DFT results

With DD-RSH-CAM, we obtain for a Pd_Ge center in cristobalite-type GeO₂ (space group P4₁2₁2) (1 in 8) a computed widest gap near the Fermi level of 4.190 eV, a computed gap between filled and empty levels of 4.190 eV, a net spin moment of the cell of 2 μB and a largest spin moment on one atom of 0.727 μB. As measured, undoped GeO2 (rutile, P42/mnm) has a band gap of 4.68 eV.
With HSEsol, we obtain for Au substituting for Cu in 2H-YCuO2 (space group P63/mmc) (1 in 8) a computed widest gap near the Fermi level of 3.743 eV and a computed gap between filled and empty levels of 3.743 eV. Experimentally, undoped YCuO2 (phase not stated) has an optical gap of 3.5 eV.
Calculations on a S_N center (4-fold site) in monoclinic Li₃H₃N₂ (space group Pm) (1 in 8) with LDA (remark: doubtful) yield a computed widest gap near the Fermi level of 1.686 eV.
With PBEsol, we obtain for cubic CsVCl₆ (space group F4̄3m) a computed widest gap near the Fermi level of 0.908 eV and a computed gap between filled and empty levels of 0.908 eV.
Calculations on Br substituting for F (next to 1 Ca and 2 V) in CaVF4 (space group I41md) (1 in 16) with PBEsol yield a computed widest gap near the Fermi level of 0.784 eV and a computed gap between filled and empty levels of 0.784 eV.
Calculations on monoclinic Ba₂Cd₂As₃ (space group C2/m) with r2SCAN yield a computed widest gap near the Fermi level of 0.340 eV and a computed gap between filled and empty levels of 0.340 eV.
Calculations on a neutral Y_Sc center (site 1 of 3) in monoclinic ordered YSc₁.₅Al₀.₅N₃ (space group Pm) (24-atom cell) with HSE06 yield a computed widest gap near the Fermi level of 1.096 eV and a computed gap between filled and empty levels of 1.096 eV.
Calculations on thortveitite-type Sc₂Si₂O₇ with HSE06 yield a computed widest gap near the Fermi level of 6.388 eV and a computed gap between filled and empty levels of 6.388 eV.
Calculations on Cd substituting for Li in Li2CuO2 (space group C2/m) (1 in 12) with PBE0 (remark: doubtful) yield a computed widest gap near the Fermi level of 1.770 eV.
With HISS, we obtain for a neutral Rb_Ag center in rhombohedral RbAgF₂ (space group R3̄m) (28-atom cell) a computed widest gap near the Fermi level of 5.082 eV and a computed gap between filled and empty levels of 5.082 eV.
Calculations on Ge substituting for P (site 1 of 2) in MgSb2P2O10 (space group P1) (1 in 6) with HSE06 yield a computed widest gap near the Fermi level of 1.537 eV, a computed gap between filled and empty levels of 1.125 eV and a net spin moment of the cell of 1 μB.
With LDA, we obtain for a neutral Pb_Se center (site 2 of 3) in monoclinic Na₂PbGeSe₄ (space group Cm) (32-atom cell) (remark: doubtful) a computed widest gap near the Fermi level of 0.267 eV.
With r2SCANh, we obtain for a N_O center (next to 2 Hf and 1 Mn) in monoclinic HfMnO₄ (space group P2/c) (1 in 16) (remark: not the ground state; doubtful) a computed widest gap near the Fermi level of 1.835 eV, a computed gap between filled and empty levels of 1.835 eV, a net spin moment of the cell of 11 μB and a largest spin moment on one atom of 2.865 μB.
Calculations on Cd substituting for Ca in SrCaPI (space group R3m) (1 in 7) with PBEsol yield a computed widest gap near the Fermi level of 1.461 eV and a computed gap between filled and empty levels of 1.461 eV.
With r2SCAN, we obtain for a Cu_Zn center in tetragonal ZnGaAlS₄ (space group I4̄) (1 in 5) a computed widest gap near the Fermi level of 2.776 eV and a computed gap between filled and empty levels of 0.212 eV.
With HSE06, we obtain for a neutral Rb_Ag center in monoclinic RbKAgP (space group P2₁/m) (32-atom cell) a computed widest gap near the Fermi level of 1.357 eV and a computed gap between filled and empty levels of 1.357 eV.
Calculations on a freestanding sheet of ordered As₂S₁.₅Te₁.₅ with HSE06@PBE yield a computed widest gap near the Fermi level of 1.252 eV and a computed gap between filled and empty levels of 1.252 eV.
With DD-r2SCANH, we obtain for an As_O center (site 2 of 4) in α-SrTa₂O₆ (1 in 24) (remark: doubtful) a computed widest gap near the Fermi level of 2.510 eV. Measurements on undoped SrTa2O6 (orthorhombic, Pnma) find a band gap of 4.4 eV.
Calculations on a P_Se center (site 3 of 3) in orthorhombic ordered GaSe₀.₇₅S₀.₂₅ (space group Pmc2₁) (1 in 12) with rVV10 yield a computed widest gap near the Fermi level of 0.322 eV and a computed gap between filled and empty levels of 0.000 eV.
With LDA, we obtain for Li2O (space group Fm-3m) a computed widest gap near the Fermi level of 4.860 eV and a computed gap between filled and empty levels of 4.860 eV. In the lab, it shows an optical gap of 6.6 eV (optical absorption).
Calculations on rhombohedral Ga₃Al₄P₂As₅ (space group R3m) with HSE06 yield a computed widest gap near the Fermi level of 1.718 eV and a computed gap between filled and empty levels of 1.718 eV.
With EV93, we obtain for a Si_Zn center in wurtzite ZnSe (1 in 18) (remark: doubtful) a computed widest gap near the Fermi level of 0.939 eV. Experiment gives undoped ZnSe (wurtzite, P63mc) a band gap of 2.8 eV (0 K, direct).
Calculations on a neutral Srᵢ center in monoclinic Sr₂LuBiO₆ (space group C2/m) (30-atom cell) with SOGGA yield a computed widest gap near the Fermi level of 0.938 eV and a computed gap between filled and empty levels of 0.797 eV.
Calculations on a neutral Gaᵢ center in trigonal In₂Ga₄N₅As (space group P3) (36-atom cell) with HSE06 yield a computed widest gap near the Fermi level of 0.450 eV and a computed gap between filled and empty levels of 0.000 eV.
Calculations on a neutral Cuᵢ center in rhombohedral Ga₆AlPAs₆ (space group R3m) (42-atom cell) with HISS yield a computed widest gap near the Fermi level of 1.430 eV and a computed gap between filled and empty levels of 0.000 eV.
Calculations on cubic Mg₂HfO₄ (space group Fd3̄m) with LDA yield a computed widest gap near the Fermi level of 4.429 eV and a computed gap between filled and empty levels of 4.429 eV.
Calculations on a Co_Fe center in a sheet of YFeF₆ (25% Co) with HSE06 yield a computed widest gap near the Fermi level of 4.024 eV, a computed gap between filled and empty levels of 4.024 eV, a net spin moment of the cell of 19 μB and a largest spin moment on one atom of 4.281 μB.
With HSE06, we obtain for Ga7As5Sb2 (space group Imm2) a computed widest gap near the Fermi level of 0.620 eV and a computed gap between filled and empty levels of 0.620 eV.
With SOGGA11-X, we obtain for a neutral Va_C center in monoclinic SnSi₁₀C (space group Pm) (48-atom cell) (remark: doubtful) a computed widest gap near the Fermi level of 1.810 eV, a computed gap between filled and empty levels of 1.810 eV and a net spin moment of the cell of 0.002 μB.
Calculations on a neutral Hᵢ center in hexagonal CaF₂ (space group P6̄2m) (27-atom cell) with r2SCAN+D3(BJ) yield a computed widest gap near the Fermi level of 3.218 eV and a computed gap between filled and empty levels of 3.218 eV. In the lab, undoped CaF2 (Fm-3m) shows a band gap of 12.6 eV.
With HSE03, we obtain for vanadium at the Mo position (site 1 of 2) in monoclinic ordered Mg₀.₅Zn₀.₅MoO₄ (space group P2) (1 in 4) a computed widest gap near the Fermi level of 2.651 eV, a net spin moment of the cell of 1 μB and a largest spin moment on one atom of 0.326 μB.
Calculations on an As_Si center in cubic TiIrCoSi (space group F4̄3m) (1 in 8) with HSE06 (remark: not the ground state) yield a computed widest gap near the Fermi level of 0.738 eV, a computed gap between filled and empty levels of 0.000 eV, a net spin moment of the cell of 17 μB and a largest spin moment on one atom of 1.796 μB.